{"formula": "Mn3GaVSe8", "sg": "No. 160", "xc": "HSE06", "remark": "doubtful", "maximum site-projected spin moment [Bohr magnetons]": 3.484}
{"formula": "LaInHgTe3", "sg": "No. 63", "xc": "GGA-PBEsol", "volume per atom [Å3/atom]": 32.2}
{"formula": "CoSnCl6", "sg": "R-3", "xc": "N12", "CBM effective mass [m0]": 2.52}
{"formula": "Mg3HfTi2Ag6", "sg": "No. 65", "xc": "GGA-PBEsol", "magnetic moment [μB per atom]": 0.18}
{"formula": "YAg2Ga2", "sg": "No. 139", "case": "pressure: 5 GPa", "xc": "r²SCAN", "volume per atom [Å3/atom]": 18.6}
{"formula": "NiFe3O6", "sg": "No. 65", "case": "-4.5% [001] uniaxial strain, lateral dimensions fixed", "xc": "r²SCAN", "average nearest-neighbor distance ⟨dNN⟩ [Å]": 1.839, "distance from iron to the closest atom in its first coordination shell [Å]": 1.770, "longest Fe–X distance (X = first-shell neighbor) [Å]": 1.907}
{"formula": "CaTaNO2", "sg": "No. 123", "xc": "SevenNet-l3i5 (machine-learned potential)", "elastic stiffness c44 [GPa]": 89.01, "Voigt-Reuss-Hill Poisson ratio ν_VRH": 0.271, "polycrystalline P-wave velocity [km/s]": 7.143, "transverse sound velocity vt of the polycrystalline aggregate [km/s]": 4.001, "Debye characteristic temperature from elastic data [K]": 562.7}
{"formula": "PbGaBO4", "sg": "Pnma", "xc": "GGA-PBEsol", "volume per atom [Å3/atom]": 12.2, "measured": "volume = 12.14 Å³/atom (299 K, diffraction)"}
{"formula": "Ba2Zn2GeSn", "sg": "No. 187", "case": "-1.5% uniaxial deformation along [0001]", "xc": "SevenNet-l3i5 (machine-learned potential)", "volume per atom [Å3/atom]": 30.3}
{"formula": "MnPtSe3S", "sg": "Pm", "case": "spins up-up-down", "xc": "r2SCAN+rVV10", "magnetic moment [μB per atom]": 0.17}
{"formula": "Zr2TiRh3", "sg": "Immm", "case": "+3% uniaxial strain along [001]", "xc": "r²SCAN", "longest Ti–X distance (X = first-shell neighbor) [Å]": 2.665, "mean lateral strain ε_lat [%]": -0.900}
{"formula": "Ti2MoGe2Si4", "sg": "No. 21", "xc": "GGA-PBEsol", "calculated band-gap energy [eV]": 0.00}
{"formula": "1T-TiSe2", "case": "-0.75% uniaxial deformation along [1-100]", "xc": "rev-vdW-DF2", "optical reflectivity at a wavelength of 589 nm [%]": 29.59, "refractive index at a wavelength of 589 nm": 2.350, "k (589 nm)": 1.458, "refractive index at a wavelength of 193 nm": 0.996, "k (193 nm)": 1.518, "measured": "unstrained TiSe2 (P-3m1): refractive index = 5.92"}
{"formula": "TiCu2Al", "sg": "No. 123", "xc": "PET-OMat-S (machine-learned potential)", "volume per atom [Å3/atom]": 13.8, "measured": "TiCu2Al (Fm-3m): volume = 13.66 Å³/atom (diffraction)"}
{"formula": "LuLa3O", "sg": "No. 221", "xc": "PBEsol+U", "near-Fermi-level density of states (DOS, window half-width ≈ 0.4 eV) [states/eV per atom]": 0.910}
{"formula": "BaZrPb2O6", "sg": "No. 99", "xc": "optPBE-vdW", "calculated min. direct gap [eV]": 0.938}